Calculations on Sc3Cu2Zn (P4/mmm) with SG4 yield a lowest optical phonon at the zone centre (negative if imaginary) of 105.2 cm⁻¹.
Calculations on K2Sn4SeS7 (P1) (+3% biaxial strain in the (010) plane) with r²SCAN yield a calculated smallest direct gap of 2.253 eV.
With PET-OMat-S+D3(BJ) (machine-learned potential), we obtain for Hf2SnS5Se (P3m1) (under biaxial strain of -3% in the (0001) plane) an energy relative to the unstrained cell of 20.97 meV/atom and a mean in-plane stress, positive in tension of -5.232 GPa.
Calculations on SrAu2Ga2 (P4/nmm) with r²SCAN yield a density of states within about 0.2 eV of the Fermi level of 0.421 states/eV per atom.
Calculations on Ta2CoAl3 (P63/mmc) with r²SCAN yield a formation energy of -0.44 eV/atom.
Calculations on CsRb3Cu2Sn2 (Pm) ((010) plane strained biaxially by +1%, remaining dimensions unchanged) with PBEsol yield a calculated band gap of 0.00 eV.
With PBEsol, we obtain for Pt6Zn3Al2Ga (Cmmm) a lowest optical phonon at the zone centre (negative if imaginary) of 53.86 cm⁻¹.
Calculations on MnFeSi2 (P21) with r²SCAN yield a magnetic moment of 0.79 μB/atom.
With r²SCAN, we obtain for Zr5Co2SiGe3 (P3m1) a magnetic moment of 0.10 μB/atom.
Calculations on Zr2NiSbP (P63/mmc) (under biaxial strain of +3.6% in the (0001) plane) with MACE-MPA-0 (machine-learned potential) yield a volume of 18.9 Å³/atom.
With HSE06+D3, we obtain for PN2F5 (P1) a calculated smallest direct gap of 10.27 eV.
Calculations on MoO3 (Cmcm) with rev-vdW-DF2 yield a volume of 12.7 Å³/atom. In experiments on MoO3 (Pnma), the volume is 12.69 Å³/atom (diffraction).